DFT results

When cubic double perovskite NbAlSr$_{2}$O$_{6}$ (ε_[110] = +1.6%, uniaxial) is calculated with PET-OMat-S (machine-learned potential), the mean atomic volume is 12.3 A^3/atom.
When As$_{2}$S$_{2}$Se (Pnnm, No. 58) is calculated with PET-OMat-S (machine-learned potential), the mean atomic volume is 24.5 A^3/atom.
We ran DFT (PBEsol) on ScZr2AgCu2Al3 (Amm2) and found that its mean atomic volume is 16.9 A^3/atom.
When Pt$_{3}$Nb (Pm-3m, No. 221) (+1% (001) biaxial strain) is calculated with CHGNet 0.3.0 (machine-learned potential), the mean atomic volume is 16.1 A^3/atom. When unstrained Pt3Nb (P21/m) is measured, the volume is 15.35 Å³/atom (diffraction).